Task: estimate the DFT-PBEsol result for Ga<sub>2</sub>AlP<sub>2</sub>As in #156 (+3.6% biaxial strain in the (0001) plane).
Answer: atomic volume 22.2 Å³ per atom

Q: What does rVV10 give for TiSTe in #156?
A: The DOS near E<sub>F</sub> (about ±0.2 eV) is 0.602 states/eV per atom.

Q: What does DFT-r2SCAN give for inverse spinel dicadmium stannate in #74?
A: The lowest Γ-point phonon frequency excluding acoustic modes (imaginary reported as negative) is 61.04 1/cm, the average lattice thermal conductivity at 300 K is 9.092 W/mK and the directionally averaged lattice thermal conductivity at 300 K without isotope scattering is 9.238 W/mK.

Measurements on InP (F-43m) find a thermal conductivity of 0.7 W/(cm K) (zincblende, 300 K).
Q: What does DFT-PBEsol give for indium monophosphide (InP)?
A: The average lattice thermal conductivity at 300 K is 66.45 W/mK and the directionally averaged lattice thermal conductivity at 300 K without isotope scattering is 67.17 W/mK.

Q: What does MACE-MPA-0 (machine-learned potential) give for SnPtO<sub>4</sub> in #109?
A: The bulk modulus is 175 GPa.

Task: estimate the SevenNet-l3i5 (machine-learned potential) result for Sc2ZrN3 in Immm.
Answer: formation enthalpy -1.91 eV/atom

Task: estimate the vdW-DF-cx result for Sc<sub>2</sub>RhNi in #123.
Answer: atomic volume 15.8 Å³ per atom

In the lab, CdSiP2 (I-42d) shows a formation enthalpy of -108.8 kJ/mol, or -0.2819 eV/atom.
Task: estimate the r2SCAN+D3(BJ)-ATM result for cadmium silicon diphosphide (CdSiP<sub>2</sub>) in #122.
Answer: formation enthalpy -0.29 eV/atom

Q: What does DFT-PBEsol give for magnesium indium telluride (MgIn<sub>2</sub>Te<sub>4</sub>) in #87?
A: The C<sub>13</sub> is 9.99 GPa, the C<sub>33</sub> is 54.48 GPa, the C<sub>44</sub> is 10.95 GPa, the ν<sub>VRH</sub> is 0.234, the polycrystalline longitudinal sound velocity is 2.518 km s⁻¹ and the transverse sound velocity v<sub>t</sub> of the polycrystalline aggregate is 1.484 km s⁻¹.

Q: What does DFT-r2SCAN give for NbWAu<sub>2</sub> in #47 (on the lattice of NbWIr2)?
A: The average nearest-neighbor distance is 2.763 Å and the mean Au-site bond distance (CN = 12) is 2.789 Å.

Q: What does DFT-r2SCAN give for Sc2PdAu3 in P4mm?
A: The DOS near E<sub>F</sub> (about ±0.4 eV) is 0.417 states/eV per atom.

Q: What does r2SCAN+SOC give for ZrNbMn<sub>2</sub> in #123?
A: The DOS near E<sub>F</sub> (about ±0.2 eV) is 0.626 states/eV per atom, the largest single-site spin moment (m<sub>max</sub>) is 0.660 μ_B and the max. abs. orbital moment on a single atom is 0.013 μ_B.

Q: What does DFT-r2SCAN give for Li2O in Pnma (+0.8% uniaxial strain along [100])?
A: The σ<sub>uniaxial</sub> (tensile > 0) is 1.233 GPa.

Task: estimate the rVV10 result for ordered AlTe<sub>0.5</sub>Se<sub>0.25</sub>S<sub>0.25</sub> in #160.
Answer: formation enthalpy -0.57 eV/atom

Q: What does DFT-PBEsol give for Hf<sub>3</sub>LiAl<sub>2</sub> in #123?
A: The lowest Γ-point phonon frequency excluding acoustic modes (imaginary reported as negative) is 52.38 1/cm.

Q: What does DFT-r2SCAN give for YSc<sub>2</sub>In<sub>3</sub>Te<sub>6</sub> in #12?
A: The lattice parameter a is 7.444 Å, the lattice constant b is 12.88 Å, the c is 8.362 Å, the crystal density is 5.592 g/cm3, the average nearest-neighbor distance is 3.067 Å and the lattice angle β of the conventional cell is 107.2 deg.

Q: What does DFT-PBEsol give for BaRh<sub>3</sub>Al<sub>2</sub> in #191?
A: The in-plane ρ<sub>0</sub> × λ (⊥ c) is 23.60 10⁻¹⁶ Ω m², the ρλ figure of merit for c-axis transport is 7.273 10⁻¹⁶ Ω m², the ν<sub>VRH</sub> is 0.305, the polycrystalline longitudinal sound velocity is 5.049 km s⁻¹, the transverse sound velocity v<sub>t</sub> of the polycrystalline aggregate is 2.674 km s⁻¹ and the Debye characteristic temperature from elastic data is 340.3 K.

Task: estimate the DFT-r2SCAN result for ZrV2C2 in R-3m (on the lattice of TaV2C2).
Answer: lowest Γ-point phonon frequency excluding acoustic modes (imaginary reported as negative) 150.0 1/cm

Task: estimate the DFT-HSE06 result for aluminum orthoniobate (AlNbO<sub>4</sub>) in #65.
Answer: atomic volume 10.2 Å³ per atom

Q: What does DFT (LDA) give for CaMg2Ni2 in I4/mmm?
A: The formation enthalpy is -0.10 eV/atom.

Q: What does DFT-HSE06 give for Y2Ti2SiGe in Imma?
A: The calculated band gap E<sub>g</sub> is 0.00 eV.

Task: estimate the DFT-PBEsol result for HfZr<sub>4</sub>Cu in #123.
Answer: DOS near E<sub>F</sub> (about ±0.4 eV) 1.095 states/eV per atom

Task: estimate the DFT-HSE06 result for RuGe<sub>2</sub> in #58.
Answer: formation enthalpy -0.18 eV/atom

In experiments on unstrained VRh3 (Pm-3m), the volume is 13.66 Å³/atom (diffraction).
Task: estimate the DFT (LDA) result for L12 VRh<sub>3</sub> (-2.4% uniaxial strain along [001]).
Answer: atomic volume 12.9 Å³ per atom

Q: What does DFT-PBEsol give for TiNbGaAl in #47 (+2% biaxial strain in the (100) plane, other dimensions held)?
A: The lowest Γ-point phonon frequency excluding acoustic modes (imaginary reported as negative) is 158.9 1/cm.

Task: estimate the DFT-PBEsol result for AgYSn2 in P4/mmm.
Answer: atomic volume 22.6 Å³ per atom

Q: What does rigid-ion Morse (force field) give for aluminum(III) oxide (Al<sub>2</sub>O<sub>3</sub>) in #160 (+2.4% biaxial strain in the (10-10) plane)?
A: The strain energy per atom is 8.669 meV/atom and the mean in-plane stress σ<sub>∥</sub> (positive = tensile) is 6.278 GPa.

Q: What does DFT-PBEsol give for AgCr4NiTe8 in F-43m?
A: The crystal density is 6.843 g/cm3, the average nearest-neighbor distance is 2.583 Å, the lattice parameter a is 11.06 Å and the mean Te-site bond distance (CN = 4) is 2.649 Å.

Q: What does r2SCAN+SOC give for Zr<sub>3</sub>NbSi<sub>4</sub> in #6?
A: The atomic volume is 17.0 Å³ per atom.

Task: estimate the LDA+SOC result for C<sub>3</sub>IN in #11 (remark: without LO-TO splitting).
Answer: top zone-centre optical mode 2258 1/cm

Task: estimate the DFT-HSE06 result for WGeSi in #107.
Answer: calculated band gap E<sub>g</sub> 0.00 eV

Task: estimate the DFT (LDA) result for MgIn<sub>2</sub>HfO<sub>6</sub> in #146 (remark: doubtful: it includes the strain energy of another functional's geometry).
Answer: formation enthalpy -2.73 eV/atom